Simulation summary

1. SiGe [P3m1], P substituting for Si (site 4 of 6), 1 in 18: DFT (PBE) (remark: doubtful) total spin moment per cell 0.000 μ_B, max. atomic spin moment ms 0.000 μ_B
2. tetragonal gamma-AlLiO2, (001) facet, thickness t = 4.7 Å: DFT (PBEsol) conduction band minimum below the vacuum level 2.60 eV
3. trigonal Ga2NP [P3m1], (11-20) facet, thickness t = 7.0 Å: DFT (PBE) ionization potential 5.32 eV
4. monoclinic Al6Ag [C2/m], (100) facet, thickness t = 13.0 Å: DFT (PBE) DOS within ~0.2 eV of EF 0.434 states/eV per atom
5. InS [P63/mmc], sheet, 3 layers: PBE+D3(BJ) calculated band gap 1.22 eV; vs experiment: bulk InS (orthorhombic, Pnnm): band gap = 1.9 eV
6. orthorhombic NiPtFe2 [Pmmm]: EAM (force field) Hill-averaged shear modulus GH 42.64 GPa, isotropic Young's modulus in the Voigt–Reuss–Hill (VRH) scheme 117.9 GPa
7. monoclinic V2LiNaO6 [C2/c]: DFT (PBEsol) formation energy from the elements -2.39 eV per atom
8. B20 AlPt [P2_13], Ga atom occupying an Al lattice site, doped with 6.25% gallium: r2SCAN meta-GGA (remark: doubtful) DOS within ~0.4 eV of EF 0.159 states/eV per atom
9. In2Ga3As5 [Cm], neutral As vacancy (site 2 of 5), 30-atom cell: DFT (PBE) calculated gap between the highest occupied and lowest unoccupied levels 0.000 eV
10. CsKAgBiI5Br [Imm2]: WC (remark: doubtful: it includes the strain energy of another functional's geometry) ΔE_mix vs. F-43m CsKAgBiBr6 and F-43m CsKAgBiI6 3.362 meV atom⁻¹
11. beta-Ga2O3 [C2/m], (100) surface, 6.1 Å film: r2SCAN meta-GGA (remark: doubtful: it includes the strain energy of another functional's geometry) E_surf 0.68 J m-2
12. rocksalt SrSe, (110) facet, thickness t = 6.6 Å: PBE0@PBE calculated direct band gap 2.685 eV; vs experiment: bulk SrSe (NaCl type, Fm-3m): smallest direct gap = 4.47 eV (single crystal, 2 K, direct gap at X point)
13. monoclinic MoWS3Se [Pm], nanosheet, 1-layer: HSE06 hybrid DFT (remark: doubtful) conduction band minimum below the vacuum level 3.99 eV
14. B2 FeCo, (110) facet, thickness t = 9.9 Å: DFT (PBE) net magnetization 2.21 μB/atom
15. monoclinic Bi2Sb2Se3S3 [Cm], nanosheet, 2-layer-thick film: PBE0@PBE (remark: doubtful) ionization potential 6.11 eV
16. orthorhombic NiCoB2 [Amm2]: DFT (PBE) aggregate shear-wave velocity VS 4.232 km/s, Debye temperature from elastic constants 705.2 K
17. BP, nanosheet: DFT (PBE) ionization potential 5.13 eV
18. GaAl3Sb2As2 [Pm]: r2SCAN meta-GGA calculated largest gap near EF 0.685 eV, calculated gap between the highest occupied and lowest unoccupied levels 0.685 eV
19. zinc-blende GaSb [F-43m], (110) surface, 17.3 Å film: DFT (PBEsol) E_surf 0.56 J m-2
20. RuO2 [P42/mnm], F substituting for O, 1 in 16: DFT (PBE) DOS within ~0.4 eV of EF 0.618 states/eV per atom
21. orthorhombic WTiGe2Si2 [F222]: PET-OMat-S (machine-learned potential) compression modulus 168 GPa
22. Y3Sc2AlN6 [P3m1], neutral Sc-on-Y antisite (site 2 of 3), 36-atom cell: r2SCAN meta-GGA mean radial displacement of the defect's first coordination shell (positive outward) -0.068 Å, largest displacement of a host atom 0.072 Å
23. tetragonal NiFeMn [I4mm]: r²SCAN+rVV10 (remark: not the ground state) net magnetization 2.23 μB/atom
24. ZrTiO4 [I-4m2]: SevenNet-0 (machine-learned potential) formation energy from the elements -3.19 eV per atom; vs experiment: ZrTiO4 (alloy, Pbcn): formation enthalpy = -2024 kJ/mol (298 K, oxide-melt solution calorimetry)
25. CoCu2Au3In6 [P2/m]: DFT (PBE) formation energy from the elements -0.05 eV per atom
26. rhombohedral Ta2NbTi2C5 [R3m]: WC DOS within ~0.4 eV of EF 0.315 states/eV per atom
27. chalcopyrite AgGaSe2 [I-42d], (110) surface, 4.3 Å film: HSE06@PBE calculated band gap 3.07 eV; vs experiment: bulk AgGaSe2 (I-42d): band gap = 1.83 eV
28. M'-TaYO4 [P2/c], (010) facet, thickness t = 5.5 Å: DFT-LDA conduction band minimum below the vacuum level 3.28 eV
29. CrOCl, neutral Cl vacancy in a sheet, pure-element reservoirs, 24-atom supercell: vdW-DF-C09 (remark: doubtful: it includes the strain energy of another functional's geometry) E_form 3.06 eV
30. L10 PdFe: DFT (PBEsol) cell volume per atom 13.2 A^3/atom
31. moncheite (PtTe2), (10-10) facet, thickness t = 3.5 Å: r²SCAN+SOC (remark: doubtful: it includes the strain energy of another functional's geometry) E_surf 0.28 J m-2
32. GeSiO4 [C2221], (110) surface, 10.0 Å film: DFT (PBEsol) E_surf 1.06 J m-2